Within DFT (PBEsol), Zn4S2SeTe (C2) (remark: doubtful: it relaxed to a cell whose proportions differ from the given one's by over 8%) is found to have a volume of 22.0 Å3/atom. trigonal ScHf$_{2}$N$_{3}$ (P-3m1) was studied in r2SCAN+SOC, where its volume equals 11.5 Å3/atom. Within r2SCAN meta-GGA, Na5AgAs2S8 (Pm) (-1.5% uniaxial strain along [010]) is found to have a volume of 25.5 Å3/atom. Within DFT-LDA, cubic MnRh$_{2}$Si (Fm-3m) is found to have a volume of 12.7 Å3/atom. orthorhombic Au$_{2}$CoGeS$_{4}$ (Pmn2$_{1}$) was studied in DFT (PBEsol) (remark: not the ground state), where its volume equals 19.4 Å3/atom. tetragonal Na$_{2}$SeCl$_{2}$Br$_{4}$ (I4/m) was studied in r2SCAN meta-GGA, where its volume equals 28.2 Å3/atom. Within DFT (PBEsol), rhombohedral AgGaS$_{2}$ (R-3m) is found to have a volume of 17.1 Å3/atom. Experiment gives AgGaS2 (I-42d) a volume of 21.30 Å³/atom (diffraction). tetragonal RaCr$_{2}$Bi$_{2}$ (I4/mmm) (+1% biaxial strain in the (110) plane) was studied in DFT (PBEsol), where its volume equals 28.4 Å3/atom. tetragonal Ca$_{4}$Sb$_{2}$S (I-42d) (-0.5% biaxial strain in the (001) plane) was studied in DFT (PBEsol), where its volume equals 27.2 Å3/atom. Within CHGNet 0.3.0 (machine-learned potential), cubic Hf$_{4}$GaO$_{8}$ (F-43m) is found to have a volume of 15.4 Å3/atom. Sc2O3 (P-3m1) was studied in CHGNet 0.3.0 (machine-learned potential), where its volume equals 11.3 Å3/atom. When Sc2O3 (Ia-3) is measured, the volume is 11.96 Å³/atom (diffraction). tetragonal Ni$_{4}$Au$_{3}$ (I4/mmm) (spins ferromagnetic) was studied in r2SCAN meta-GGA, where its volume equals 13.6 Å3/atom. Within r2SCAN+rVV10, monoclinic Pt$_{2}$NiCu$_{3}$ (C2/m) is found to have a volume of 12.6 Å3/atom. monoclinic FePd$_{2}$Ni$_{6}$ (C2/m) was studied in EAM (force field), where its volume equals 12.0 Å3/atom. rhombohedral Hg$_{7}$Se$_{5}$Te$_{2}$ (R3m) was studied in Stillinger-Weber (force field), where its volume equals 29.7 Å3/atom. Within r2SCAN meta-GGA, tetragonal CrCo$_{2}$Ge (P4/mmm) is found to have a volume of 11.6 Å3/atom. Within PET-OMat-S (machine-learned potential), cubic perovskite LaTiO$_{3}$ is found to have a volume of 12.4 Å3/atom. As measured, it has a volume of 12.05 Å³/atom (diffraction). Within DFT (PBEsol), trigonal Nb$_{2}$MoO$_{6}$ (P-31m) (P-31m order with 67% unlike pairs) is found to have a volume of 11.1 Å3/atom. cubic FeIn$_{4}$ (Im-3m) was studied in HSEsol (remark: doubtful), where its volume equals 23.4 Å3/atom. triclinic C$_{2}$H$_{6}$N$_{10}$O$_{2}$ (P-1) (at 6 GPa) was studied in rVV10, where its volume equals 7.6 Å3/atom. Measurements on C2H6N10O2 (P-1) at ambient pressure find a volume of 8.73 Å³/atom (153 K, diffraction). Within r2SCAN+D3(BJ), monoclinic C$_{3}$Cl$_{3}$N$_{3}$ (C2/c) (at 8 GPa) is found to have a volume of 13.0 Å3/atom. Measurements on C3Cl3N3 (Pmmn) at ambient pressure find a volume of 21.63 Å³/atom (diffraction). tetragonal Ta$_{2}$IrGe$_{2}$ (P4/mbm) was studied in MACE-MPA-0 (machine-learned potential), where its volume equals 16.2 Å3/atom. Within r2SCAN+rVV10, tetragonal Tl$_{3}$MnCl$_{5}$ (I4/mcm) is found to have a volume of 27.6 Å3/atom. trigonal RaSb$_{2}$O$_{6}$ (P-31m) (+1.5% biaxial strain in the (0001) plane) was studied in r2SCAN meta-GGA, where its volume equals 16.7 Å3/atom.